Within r2SCAN, the (001) surface of AgAsO2 (space group C2) (12.6 Å film) is found to have a calculated band gap Eg of 2.56 eV.
Within HSE06@PBE, a two-dimensional crystal of 2H-gallium(II) sulfide (thickness of 2 layers) is found to have a calculated band gap Eg of 2.83 eV. When GaS (beta-GaS, hexagonal layered, P63/mmc) is measured, the band gap is 2.44 eV (few layers, 10.3 nm, spectroscopic imaging ellipsometry).
Within r2SCAN, the (010) facet of Fe6Co5Ni intermetallic (space group Cmmm) (11.9-Å-thick slab) is found to have a calculated band gap Eg of 0.00 eV.
The (110) facet of ordered Mg0.5Zn0.5Te (space group Pmc21) (3.9-Å-thick slab) was studied in HSE06@PBE, where its calculated band gap Eg equals 3.22 eV.
the cesium lead tin iodide Cs2PbSnI6 (space group Pmc21) was studied in PBE0@PBE, where its calculated band gap Eg equals 3.40 eV. Experiment gives CsPb0.5Sn0.5I3 (alloy, Pnma) a band gap of 1.34 eV (film, optical absorption).
Within HSE06@PBE, alpha-quartz germanium dioxide is found to have a calculated band gap Eg of 5.05 eV. In the lab, it shows a band gap of 6.6 eV (hexagonal, quartz type).
A (001) thin film of titanium nickel silicide TiNiSi2 (thickness ≈ 10 Å, indices referred to the ordered cell, Ta substituted for the outermost Ti) was studied in PBEsol, where its calculated band gap Eg equals 0.00 eV.
The (11-20) facet of wurtzite aluminum phosphide (space group P63mc) (11.7-Å-thick slab) was studied in HSE06@PBE, where its calculated band gap Eg equals 2.62 eV. In experiments on bulk AlP (zinc blende, F-43m), the band gap is 2.43 eV (298 K).
Within PBEsol, the (10-10) facet of alpha-aluminum fluoride (space group R-3c) (7.1-Å-thick slab) is found to have a calculated band gap Eg of 6.06 eV. Experiment gives bulk AlF3 (R-3c) a band gap of 11.0 eV (approximate value).
Within HSE06@PBE, a two-dimensional crystal of zinc chloride (space group R-3m) (thickness of 2 layers) is found to have a calculated band gap Eg of 5.83 eV.
Within PBE0@PBE, the (010) facet of indium gallium aluminum nitride In4GaAlN6 (space group Cm) (5.1-Å-thick slab) is found to have a calculated band gap Eg of 1.98 eV.
The (100) facet of ordered CdS0.5Se0.5 (space group Pmn21) (4.2-Å-thick slab) was studied in HSE06@PBE, where its calculated band gap Eg equals 2.84 eV.
The (110) surface of W (space group Im-3m) (13.5 Å film) was studied in PBE, where its calculated band gap Eg equals 0.00 eV. In the lab, bulk W (Im-3m) shows a band gap of 0 eV (a metal, no gap).
Within r²SCAN+D3(BJ), the (110) surface of zinc-blende BP (space group F-43m) (16.0 Å film) is found to have a calculated band gap Eg of 0.62 eV. Experimentally, bulk BP (adamantine, F-43m) has a band gap of 2.0 eV (300 K).
The (010) facet of titanium monosilicide (space group Cmmm) (6.1-Å-thick slab) was studied in LDA, where its calculated band gap Eg equals 0.00 eV. When bulk TiSi (Pnma) is measured, the band gap is 0 eV (metallic, no gap).
A two-dimensional crystal of WSeTe (space group Pnnm) (thickness of 2 layers) was studied in HSE06@PBE, where its calculated band gap Eg equals 1.57 eV.
Within LDA, the (100) facet of D022 zirconium trialuminide (7.9-Å-thick slab) is found to have a calculated band gap Eg of 0.00 eV. As measured, bulk ZrAl3 (tetragonal, I4/mmm) has a band gap of 0 eV (a metal, no gap).
the zirconium tin platinum sulfide Zr2SnPtS8 (space group C2/m) was studied in optB88-vdW, where its calculated band gap Eg equals 0.52 eV.
HfTe2 (space group Fd-3m) was studied in PBEsol, where its calculated band gap Eg equals 0.00 eV.
Within r2SCAN, the (11-20) surface of In2GaAs3 (space group P3m1) (8.5 Å film) is found to have a calculated band gap Eg of 1.28 eV.
Al3PAs2 (space group Cm) was studied in HSE06@PBE, where its calculated band gap Eg equals 2.08 eV.
A (001) thin film of cesium iodide (~8 Å thick, outermost Cs replaced by Tl) was studied in HSE03, where its calculated band gap Eg equals 3.68 eV.
Within PBEsol, a (001) thin film of Au3Ag2 intermetallic (~7 Å slab cut parallel to the {110} planes of the cubic parent structure) is found to have a calculated band gap Eg of 0.00 eV.
Li3Ga2AlS3O3 (space group P1) was studied in PBE+D3(BJ), where its calculated band gap Eg equals 2.46 eV.
Within PBEsol+D3(BJ), the (110) facet of α-copper indium diselenide (6.2-Å-thick slab) is found to have a calculated band gap Eg of 0.79 eV. Experimentally, bulk CuInSe2 (chalcopyrite, I-42d) has a band gap of 1.01 eV (quoted experimental gap-composition relation).
Within HSEsol, the (001) facet of galena (lead sulfide) (space group Fm-3m) (6.0-Å-thick slab) is found to have a calculated band gap Eg of 2.23 eV. As measured, bulk PbS (Fm-3m) has a band gap of 0.41 eV (direct).
the sodium lithium platinum hydride NaLiPtH4 (space group I-4m2) was studied in PBE, where its calculated band gap Eg equals 2.18 eV.
Within r2SCAN, the indium aluminum gallium phosphide In8Al3GaP12 (space group P1) is found to have a calculated band gap Eg of 1.61 eV.
The (11-20) surface of ScNbCo2Sb2 (space group R3m) (8.3 Å film) was studied in LDA (remark: doubtful: the gap is so narrow that the bands may be crossed or inverted), where its calculated band gap Eg equals 0.09 eV.
A two-dimensional crystal of SnBiSbTe4 (space group R-3m) (1 ML) was studied in r²SCAN+rVV10, where its calculated band gap Eg equals 0.86 eV.
The (11-20) facet of ordered CdSe0.5Te0.5 (space group P3m1) (4.4-Å-thick slab) was studied in HSE06@PBE, where its calculated band gap Eg equals 2.93 eV.
The (100) facet of B3NP2 (space group Imm2) (9.0-Å-thick slab) was studied in LAK, where its calculated band gap Eg equals 1.59 eV.